Simulation summary

Formula & Space group & Case & Theory & Result & experiment \\
\hline
MnHfPb2O6 & P4mm & - & PBE+U & cell volume per atom 13 Å³ per atom & - \\
3C-SiC & F-43m & pressurized to 5 GPa & LAK & cell volume per atom 10 Å³ per atom & SiC (F-43m) at ambient pressure: volume = 10.35 Å³/atom (diffraction) \\
RbAlO2 & Fd-3m & +3% biaxial strain in the (110) plane, other dimensions held & HSE06@PBE & computed band-gap energy 4.6 eV & - \\
MoW & Ama2 & +1.6% equibiaxial strain in (010), other strain components zero & DFT (PBEsol) & computed band-gap energy 0.0 eV & - \\